Compound, Symmetry, Case, Theory, Theoretical Eg (direct) [eV], experimental value
Sc2GaN3, I4/mmm, on the lattice of Sc2AlN3, GGA-PBEsol, 0.312, -
rocksalt NaCl, "Fm-3m, no. 225", -, HSE06@PBE, 6.492, "band gap 8.5 eV (rock-salt, approximate)"
Zn₂CaP₂, "P-3m1, no. 164", external pressure of 20 GPa, HSE06@PBE, 2.280, -
zincblende InP, "F-43m, no. 216", external pressure of 6 GPa, GGA-PBE, 1.083, InP (F-43m) at ambient pressure: band gap 1.35 eV (300 K)
wurtzite BeS, -, -, GW (G0W0@PBE), 6.654, -
NaSbF₆, "Fm-3m, no. 225", external pressure of 5 GPa, r²SCAN, 6.370, -
α-Li₃Sb, -, -, GW (G0W0@PBE), 2.576, "Li3Sb (Fm-3m): smallest direct gap 3.1 eV (film, optical)"
BN, "Fmm2, no. 42", -, HSE, 5.942, "BN (hexagonal (layered), P63/mmc): smallest direct gap 6.42 eV (film, 300 K, photocurrent excitation spectroscopy)"
lonsdaleite Si, -, "uniaxial strain ∥ [11-20]: +1.5%, transverse dimensions constant", GW (G0W0@PBE), 1.458, "unstrained Si (Fd-3m): smallest direct gap 3.4 eV (298 K, at Γ)"
GaScN₂, "R-3m, no. 166", -, GW (G0W0@PBE), 4.061, -
Ga₂PBi, "I-42d, no. 122", -, HSE, 0.538, -
AlInP₂, "P-4m2, no. 115", +0.8% uniaxial deformation along [110], HSE, 2.511, "Al0.5In0.5P (alloy, F-43m): smallest direct gap 2.69 eV (film, 5 K)"
CuAu-ordered AlGaN₂, "P-4m2, no. 115", ε_biax = +1% in the (001) plane, GW (G0W0@PBE), 4.246, -
YGaN2, P-4m2, -1% biaxial strain in the (001) plane, GW (G0W0@PBEsol), 2.672, -
ZnCdSe₂, "P-4m2, no. 115", -2% uniaxial deformation along [001], HSE06@PBE, 1.770, "unstrained ZnCdSe2 (alloy, F-43m): band gap 2.1 eV (experimental value quoted from Adachi's 2009 compilation)"
ZnBeS₂, "P-4m2, no. 115", +1% uniaxial deformation along [100], GGA-PBEsol, 3.002, -